First-principles data

We ran r²SCAN on Zr5MnBi3 in P-62m and found that its largest spin moment within a sphere is 3.33 μB and its best other order less best altermagnet is -87 meV per magnetic atom.
When Rb2SrOs2O7 in I4/mmm, no. 139 is calculated with r²SCAN, the largest spin moment within a sphere is 1.03 μB.
When Mn2CrTaO6 in R3, no. 146 is calculated with r2SCAN+U, the largest spin moment within a sphere is 4.16 μB.
We ran r2SCAN+U on FeInF6 in R-3 and found that its largest spin moment within a sphere is 4.11 μB.
When Mo2FeNi6 in C2/m is calculated with r²SCAN, the largest spin moment within a sphere is 2.47 μB.
When Sr2Ca2Cu3GaO9 in Ima2, no. 46 is calculated with r²SCAN, the largest spin moment within a sphere is 0.24 μB, the mean spin splitting in the top 1 eV of filled states is 0.002 eV and the mean spin splitting in the bottom 1 eV of empty states is 0.00 eV.
When SrCo2SbN in Cmcm, no. 63 is calculated with r²SCAN, the largest spin moment within a sphere is 1.33 μB.
We ran r²SCAN on ScMn4Al8 in I4/mmm and found that its largest spin moment within a sphere is 2.60 μB and its best other order less best altermagnet is -79 meV per magnetic atom.
We ran r²SCAN on K2ScCrS4 in P2/m and found that its largest spin moment within a sphere is 2.85 μB.
When Co3Ir5 in Cmmm is calculated with r²SCAN, the largest spin moment within a sphere is 2.05 μB.
We ran r²SCAN on FeIr2 in Cm, no. 8 and found that its largest spin moment within a sphere is 3.17 μB.
When MnRh4Sn2 in R-3m, no. 166 is calculated with r²SCAN, the largest spin moment within a sphere is 3.93 μB.
We ran r²SCAN on LaSc2Mg3 in P4/mmm and found that its largest spin moment within a sphere is 0.22 μB.
When Cs2AlPu3O12 in C2/m, no. 12 is calculated with r2SCAN+U, the largest spin moment within a sphere is 1.95 μB.
When Sc2FeIn8 in P4/mmm, no. 123 is calculated with r²SCAN, the largest spin moment within a sphere is 2.48 μB.
When LaFe2GeC in Cmcm is calculated with r²SCAN, the largest spin moment within a sphere is 2.32 μB and the best other order less best altermagnet is -178 meV per magnetic atom.
We ran r²SCAN on La2Co3 in Immm, no. 71 and found that its largest spin moment within a sphere is 1.73 μB. As measured, La2Co3 (Cmce) has an ordered moment of 0.35 μB (powder, for Co, neutron diffraction).
When Ba2Ag3US6 in C2/m, no. 12 is calculated with r2SCAN+rVV10, the largest spin moment within a sphere is 1.21 μB.
When CuIn2F8 in C2/m, no. 12 is calculated with r2SCAN+U, the largest spin moment within a sphere is 0.82 μB.
We ran r²SCAN on Na6CoS4 in P63mc, no. 186 and found that its largest spin moment within a sphere is 2.35 μB and its best other order less best altermagnet is -0.6 meV per magnetic atom.
When CaWF5 in C2/c, no. 15 is calculated with r2SCAN+U, the largest spin moment within a sphere is 1.46 μB, the mean spin splitting in the top 1 eV of filled states is 0.011 eV, the mean spin splitting in the bottom 1 eV of empty states is 0.018 eV and the best other order less best altermagnet is 0.0 meV per magnetic atom.
We ran r2SCAN+U+rVV10 on RbKCoCl4 in P21/m, no. 11 and found that its largest spin moment within a sphere is 2.56 μB.
When Fr2RhO3 in Cmcm, no. 63 is calculated with r2SCAN+rVV10, the largest spin moment within a sphere is 0.42 μB.
We ran r²SCAN on Rb5YbO4 in Pmmn, no. 59 and found that its largest spin moment within a sphere is 0.94 μB.